Calculated properties

Within DFT-r2SCAN, Sc substituting for Ta (ScTa) (site 2 of 2) in monoclinic NbTa2Hf2C5 [Cm] (1 in 6) is found to have a cell parameter a of 5.566 Å, a cell length b of 3.213 Å, a unit-cell parameter c of 13.23 Å, an average nearest-neighbor distance at the 6-coordinate dopant site of 2.289 Å and a change in cell volume per atom of 0.587 %.
Within PBE+D3(BJ), hexagonal Mo2SSe3 [P-6m2] is found to have a cell parameter a of 3.244 Å and a unit-cell parameter c of 25.13 Å.
Sn substituting for Bi (SnBi) in demicheleite-(Br) (BiSBr) (1 in 8) was studied in PBE+D3(BJ), where its cell parameter a equals 8.206 Å, its cell length b equals 4.043 Å, its unit-cell parameter c equals 9.687 Å, its average nearest-neighbor distance at the 5-coordinate dopant site equals 2.747 Å and its change in cell volume per atom equals -0.086 %.
TaCu [P-6m2] was studied in DFT-PBE, where its cell parameter a equals 2.801 Å, its unit-cell parameter c equals 4.619 Å, its mass per unit volume equals 12.93 g cm⁻³, its average nearest-neighbor distance equals 2.801 Å and its shortest interatomic contact equals 2.801 Å.
Within DFT-PBEsol, Cd substituting for Ga (CdGa) in wurtzite GaP (under -0.75% of biaxial strain in the (0001) plane, 1 in 18) is found to have a cell parameter a of 3.804 Å, a unit-cell parameter c of 6.390 Å, an average nearest-neighbor distance at the 4-coordinate dopant site of 2.472 Å and a change in cell volume per atom of 0.830 %.
HfTi3O8 [Cmmm] was studied in DFT-PBEsol, where its cell parameter a equals 6.551 Å, its cell length b equals 6.592 Å and its unit-cell parameter c equals 6.026 Å.
monoclinic NiCo6Fe7 [P2/m] was studied in DFT-PBE, where its cell parameter a equals 6.343 Å, its cell length b equals 2.869 Å and its unit-cell parameter c equals 8.964 Å.
Within DFT-r2SCAN, tetragonal PtLi2H4 [I4/mmm] is found to have a cell parameter a of 4.770 Å and a unit-cell parameter c of 5.750 Å.
monoclinic Nb13Ta2C6N9 [Cm] (far pair) was studied in DFT-r2SCAN, where its cell parameter a equals 7.722 Å, its cell length b equals 8.979 Å, its unit-cell parameter c equals 10.03 Å and its shortest Ta–Ta distance equals 5.162 Å.
A (110) film of InTe (about 11 Å thick) was studied in DFT-PBE, where its cell parameter a equals 4.429 Å, its cell length b equals 6.264 Å, its average nearest-neighbor distance equals 3.079 Å and its vertical distance between the top and bottom atoms equals 8.983 Å.
CuCrSe2 [R3m] was studied in DFT (LDA), where its cell parameter a equals 3.641 Å and its unit-cell parameter c equals 18.56 Å. In the lab, it shows a = 3.676, c = 19.385 Å (powder X-ray diffraction).
Within DFT-PBEsol, C substituting for N (CN) (site 1 of 2) in beta-Si3N4 (1 in 16) is found to have a cell parameter a of 7.690 Å, a unit-cell parameter c of 2.906 Å, an average nearest-neighbor distance at the 3-coordinate dopant site of 1.815 Å and a change in cell volume per atom of 1.436 %.
Within DFT-r2SCAN, Sn substituting for Al (SnAl) in orthorhombic AlInSc2N4 [Pmm2] (1 in 4) is found to have a cell parameter a of 3.164 Å, a cell length b of 4.519 Å, a unit-cell parameter c of 6.312 Å, an average nearest-neighbor distance at the 6-coordinate dopant site of 2.243 Å and a change in cell volume per atom of 1.999 %.
Within DFT-PBEsol, monoclinic GaSc4YN6 [P2/m] is found to have a cell parameter a of 5.517 Å, a cell length b of 3.184 Å and a unit-cell parameter c of 7.833 Å.
Cd substituting for vanadium (Cd_V) in trigonal VSc2N3 [P-3m1] (1 in 4) was studied in DFT (LDA), where its cell parameter a equals 3.085 Å, its unit-cell parameter c equals 7.462 Å, its average nearest-neighbor distance at the 6-coordinate dopant site equals 2.244 Å and its change in cell volume per atom equals 4.134 %.
tetragonal Hf2Si [I4/mcm] was studied in DFT (LDA), where its cell parameter a equals 6.452 Å, its unit-cell parameter c equals 5.117 Å, its mass per unit volume equals 12.01 g cm⁻³, its average nearest-neighbor distance equals 2.687 Å and its shortest interatomic contact equals 2.558 Å. Experiment gives it a = 6.553, c = 5.186 Å (polycrystal, X-ray powder diffraction) and a density of 11.685 g/cm³ (X-ray).